r2SCAN run on RbClF6 [R-3] finished: atomic volume = 15 Å^3/atom
r2SCAN+U run on CuCoP2O7 [P1] finished: atomic volume = 11 Å^3/atom [measured: volume = 10.79 Å³/atom (293 K, diffraction)]
r2SCAN+rVV10 run on Ag3ZrCl8 [C222] finished: atomic volume = 25 Å^3/atom
r2SCAN run on Nb2Rh6B [Fm-3m] finished: atomic volume = 14 Å^3/atom
r2SCAN+rVV10 run on Rb3NaNp2Se6 [C2/m] finished: atomic volume = 31 Å^3/atom
r2SCAN run on BaCaIr2N2 [P-4m2] finished: atomic volume = 19 Å^3/atom
r2SCAN+rVV10 run on Rb4MgAs2 [R-3m] finished: atomic volume = 43 Å^3/atom
r2SCAN+rVV10 run on Cs2VSe3 [Cmcm] finished: atomic volume = 34 Å^3/atom
r2SCAN run on Li3U3VSe8 [R-3m] finished: atomic volume = 24 Å^3/atom
r2SCAN run on ReAl6 [Cmcm] finished: atomic volume = 16 Å^3/atom
r2SCAN+U run on Cu3GeF8 [C222] finished: atomic volume = 14 Å^3/atom
r2SCAN+rVV10 run on InSiS3 [C2/m] finished: atomic volume = 22 Å^3/atom
r2SCAN run on Sc3CSb [Cmcm] finished: atomic volume = 19 Å^3/atom
r2SCAN run on Sc2Fe2Ga [Immm] finished: atomic volume = 17 Å^3/atom
r2SCAN+U run on Sr2CoPdO6 [P-1] finished: atomic volume = 12 Å^3/atom
r2SCAN run on TaFeSi [Cmcm] finished: atomic volume = 13 Å^3/atom
r2SCAN+rVV10 run on Bi2In3S7 [Cmc2_1] finished: atomic volume = 25 Å^3/atom
r2SCAN run on Au7In3 [P-3c1] finished: atomic volume = 19 Å^3/atom [measured: Au7In3 (P-3): volume = 18.32 Å³/atom (diffraction)]
r2SCAN run on BiNiTe [P2_13] finished: atomic volume = 23 Å^3/atom
r2SCAN run on Na4Sr3P4 [Immm] finished: atomic volume = 24 Å^3/atom
r2SCAN run on Rb3Hg2F9 [P-3m1] finished: atomic volume = 18 Å^3/atom
r2SCAN+U run on K2Co(SeO4)2·2H2O [P-1] finished: atomic volume = 13 Å^3/atom [measured: volume = 12.52 Å³/atom (diffraction)]
r2SCAN run on Y2Ir3AlSi4 [P-4m2] finished: atomic volume = 17 Å^3/atom
r2SCAN+U run on Li2MnVF6 [R3] finished: atomic volume = 11 Å^3/atom